Simulation summary

compound; symmetry; system; method; remark; result; measured
AgIn; P-6m2; +2% biaxial strain in the (11-20) plane; LDA; doubtful; energy relative to the unstrained cell 1.744 meV/atom; -
SnSiO4; P2; +1.6% biaxial strain in the (100) plane; GGA-PBEsol; -; "energy relative to the unstrained cell 0.975 meV/atom; mean in-plane stress, positive in tension 0.876 GPa"; -
YNiAl; P-62m; -; GGA-PBE; -; density of states within about 0.2 eV of the Fermi level 0.768 states/eV per atom; -
PdNi3Ge4; Pm; -; LAK; doubtful: it includes the strain energy of another functional's geometry; energy of formation -0.14 eV per atom; -
YSc2GaN4; R-3m; R-3m order with 20% unlike pairs; SevenNet-l3i5 (machine-learned potential); -; volume 11.9 Å³ per atom; -
Sn2Si3C5; P3m1; -; optB88-vdW; -; hole mass (harmonic mean over directions) 0.547 m_e; -
La2TiRuO6; P4/mmm; -; r²SCAN; -; volume 12.3 Å³ per atom; -
rutile tin dioxide; P4_2/mnm; -1% uniaxial strain along [001]; rigid-ion Morse (force field); without LO-TO splitting; top optical phonon 860 cm⁻¹; unstrained SnO2 (rutile, P42/mnm): highest zone-centre phonon = 776 cm⁻¹ (B2g Raman)
L21 LuAu2In; -; +1.5% biaxial strain in the (001) plane; SevenNet-l3i5 (machine-learned potential); -; volume 20.9 Å³ per atom; unstrained LuAu2In (Fm-3m): volume = 19.84 Å³/atom (diffraction)
HfNbO4; I-4m2; -; GGA-PBEsol; -; bulk modulus 170 GPa; -
MgPbO3; R-3; at 5 GPa; r²SCAN; -; enthalpy relative to the R3c structure 24.73 meV/atom; -
Cu4SbAs; P4mm; -; PET-MAD-S 1.6 (machine-learned potential); -; "shear modulus (Hill average) 19.53 GPa; Young's modulus (Hill average) 55.17 GPa; elastic constant C11 142.4 GPa; elastic constant C12 71.52 GPa; elastic constant C13 88.35 GPa; elastic constant C33 176.0 GPa"; -
Ba3ZrTi2O9; Cmmm; -3% uniaxial strain along [100]; rigid-ion Morse (force field); -; "energy relative to the unstrained cell 10.42 meV/atom; uniaxial stress, positive in tension -8.416 GPa"; -
anatase-type zirconia; -; -; r²SCAN; doubtful: it includes the strain energy of another functional's geometry; energy relative to the C2/m structure -42.88 meV/atom; -
rock-salt HfC; Fm-3m; +1.5% uniaxial strain along [001], other dimensions held; GGA-PBEsol; -; "density of states within about 0.2 eV of the Fermi level 0.145 states/eV per atom; energy relative to the unstrained cell 4.067 meV/atom; uniaxial stress, positive in tension 7.579 GPa"; -
WMoS2Se2; P-6m2; +1.5% biaxial strain in the (0001) plane; r2SCAN+rVV10; -; theoretical band gap 0.31 eV; WMoS2Se2 (alloy, P63/mmc): optical gap = 1.74 eV (nanostructure, UV-Vis absorbance)
GaAl2Sb3; P3m1; +2.4% biaxial strain in the (10-10) plane; HSE03; -; theoretical band gap 0.83 eV; -
L12 Pt3In; -; -; GGA-PBE; -; bulk modulus 197 GPa; -
CsLaZr2O6; Amm2; -3% uniaxial strain along [010], other dimensions held; GGA-PBE; -; theoretical smallest direct gap 3.337 eV; -
Fe3Sn; Fm-3m; -; GGA-PBE; -; net moment 1.64 μB per atom; Fe3Sn (P63/mmc): saturation moment per atom = 1.7 μB (single crystal, 2 K, SQUID magnetometry)
CuIn2SnO6; P-6m2; +0.5% biaxial strain in the (0001) plane; CHGNet 0.3.0 (machine-learned potential); -; volume 13.1 Å³ per atom; -
Ag4PdNiSn2; P-4m2; +3% shear strain between [001] and [110]; GGA-PBEsol; -; "mean distance to the nearest neighbour 2.724 Å; shortest distance from Ag to its first shell of neighbours 2.750 Å; longest distance from Ag to its first shell of neighbours 3.048 Å"; -
Ge3SiO8; R-3; +2.4% biaxial strain in the (0001) plane; HSE; -; theoretical band gap 2.85 eV; -
TaRu; R-3m; -; PET-OMAD-S (machine-learned potential); -; energy relative to the P4/mmm structure 245.7 meV/atom; -